Computed values

DFT (PBEsol) run on YTiNO2 (I212121) finished: volume = 11.3 Å³/atom
DFT-LDA run on CaFeSb₂O₆ (#146) finished: volume = 12.8 Å³/atom
r2SCAN meta-GGA run on ordered Mg₀.₂Zn₀.₈S₀.₂Te₀.₈ (#119), +4.5% strain applied along the [110] axis finished: volume = 27.9 Å³/atom
DFT (PBEsol) run on Sc₃UCo₆Ge₂ (#156), under biaxial strain of +1% in the (0001) plane finished: volume = 13.8 Å³/atom
PET-MAD-S 1.6+D3(BJ) (machine-learned potential) run on TiSn2S4Se2 (Cm) finished: volume = 23.1 Å³/atom
mBEEF run on Ba₄RhAg₃ (#166) finished: volume = 32.6 Å³/atom
PET-OMat-S (machine-learned potential) run on Mg2Mn2S3Se (R3m) (remark: not the ground state) finished: volume = 23.5 Å³/atom
r2SCAN meta-GGA run on W₆PtRh (#123), +2% strain applied along the [001] axis finished: volume = 15.6 Å³/atom
r2SCAN+rVV10 run on YCo₂Si₂ (#139), at 10 GPa finished: volume = 13.6 Å³/atom
SevenNet-l3i5 (machine-learned potential) run on Y₄S₃O₄ (#38) finished: volume = 17.3 Å³/atom
PET-OMat-S+D3(BJ) (machine-learned potential) run on NaAlSe₂ (#122) (remark: doubtful: it relaxed to a cell whose proportions differ from the given one's by over 8%) finished: volume = 25.2 Å³/atom; vs expt.: NaAlSe2 (C2/c): volume 24.88 Å³/atom (diffraction)
PET-OMAD-S (machine-learned potential) run on Y₄Au₃Zn (#123), under biaxial strain of -1% in the (001) plane finished: volume = 22.0 Å³/atom
DFT-LDA run on HgZn₅S₅Se (#156), -1.6% strain applied along the [0001] axis finished: volume = 20.0 Å³/atom
MACE-MPA-0 (machine-learned potential) run on Mn₂CoGe (#123), under biaxial strain of +1.5% in the (001) plane finished: volume = 12.4 Å³/atom
HSE06+D3 run on ordered BiSe₁.₅S₀.₅ (#8) finished: volume = 27.0 Å³/atom
PET-OMAD-S (machine-learned potential) run on TiTa₂W₄ (#12) finished: volume = 16.2 Å³/atom
DFT-LDA run on NbCu₂CoAl₂ (#51), -2% strain applied along the [010] axis finished: volume = 12.5 Å³/atom
HSE06 hybrid DFT run on disodium hexafluoroiridate (Na₂IrF₆) (#162), at 5 GPa finished: volume = 12.4 Å³/atom
r2SCAN meta-GGA run on ordered Hg₀.₇₅Zn₀.₂₅Te (#38) finished: volume = 33.8 Å³/atom
DFT (PBEsol) run on TaRu8 (I4/mmm), +0.5% uniaxial strain along [001] finished: volume = 13.9 Å³/atom
DFT (PBEsol) run on rocksalt yttrium monotelluride (#225) finished: volume = 28.1 Å³/atom; vs expt.: volume 28.30 Å³/atom (diffraction)
N12 run on Fe₄CoTl₅ (#123) finished: volume = 16.7 Å³/atom
DFT (PBEsol) run on ordered Cs₀.₂₅Rb₀.₂₅K₀.₅SrBi (#107), under biaxial strain of -1.6% in the (001) plane finished: volume = 45.3 Å³/atom
r2SCAN+rVV10 run on BaLi₄Sb₂ (#166) finished: volume = 24.7 Å³/atom